According to LDA, Ti2SiGe [Pmmm] (+1.12% shear strain between [001] and [010]) has a near-Fermi-level density of states (DOS, window half-width ≈ 0.2 eV) of 0.560 states/eV per atom, an E_strain of -0.205 meV atom⁻¹ and a shear stress component of -0.334 GPa. According to LDA, zincblende MgS has a mean high-frequency relative permittivity of 4.195, an isotropically averaged refractive index n(λ → ∞) of 2.048 and a birefringence (ne − no) of 0.000. When MgS (B1, Fm-3m) is measured, the refractive index is 2.271 (at 589 nm). When MgS (rock-salt, Fm-3m) is measured, the electronic permittivity is 5.11. At the PBE level, tetragonal Ba2MnReSb4 [I-4m2, no. 119] (-0.75% uniaxial strain along [110]) shows an average transverse strain of 0.187 %. At the PBEsol level, monoclinic In3GaSb2Bi2 [Cm, no. 8] shows a Ga-site bond length averaged over the 4 nearest neighbours of 2.715 angstrom. At the EAM (force field) level, hexagonal ordered W0.5Mo0.5Co3 [P-6m2, no. 187] (-0.8% biaxial strain in the (11-20) plane) shows an E_strain of -55.38 meV atom⁻¹ and a mean in-plane normal stress in the tension-positive convention of 4.853 GPa. According to PBEsol, Nb6CN2 [P-31m] (P-31m order with 33% unlike pairs) has a ΔHf of -0.9 eV per atom. At the SevenNet-l3i5 (machine-learned potential) level, tetragonal Fe5Co4Pt [P4/mmm, no. 123] (remark: without LO-TO splitting) shows an ω_max(Γ) of 428 1/cm. According to revPBE, CaPb2 [P63/mmc] (-2% biaxial strain in the (0001) plane) has a near-Fermi-level density of states (DOS, window half-width ≈ 0.2 eV) of 0.446 states/eV per atom, an E_strain of 8.057 meV atom⁻¹ and a mean in-plane normal stress in the tension-positive convention of -1.568 GPa. At the r2SCAN level, monoclinic Ni3Sn2Bi2 [C2/m, no. 12] shows a cell volume per atom of 19 A^3/atom. At the PBEsol level, cubic perovskite SrTiO3 (+2% uniaxial strain along [110]) shows a calculated energy band gap of 1.8 eV. When unstrained SrTiO3 (Pm-3m) is measured, the band gap is 3.2 eV (powder, photoelectrochemical photocurrent spectrum). At the PBE+D3(BJ) level, monoclinic ordered SrGa1.5Al2.5 [P2, no. 3] (-3.6% uniaxial strain along [001]) shows a near-Fermi-level density of states (DOS, window half-width ≈ 0.2 eV) of 0.230 states/eV per atom. At the MS2 level, hexagonal HfMn6Sn6 [P6/mmm, no. 191] (spins alternating (0001) planes) shows a calculated energy band gap of 0.0 eV. According to PBEsol, GaAl5Sb3As3 [P3m1] has a ΔHf of -0.2 eV per atom. At the r²SCAN+D3(BJ) level, monoclinic GaAlBN3 [Cm, no. 8] shows a cell volume per atom of 9 A^3/atom. At the LDA level, 2H-WTe2 [P63/mmc] (remark: doubtful) shows an orientationally averaged effective hole mass (harmonic average) of 0.495 m₀. According to GFN1-xTB (tight binding), orthorhombic Mo3ReS8 [Pmm2, no. 25] (remark: doubtful: it relaxed to a cell whose proportions differ from the given one's by over 8%) has a cell volume per atom of 18 A^3/atom.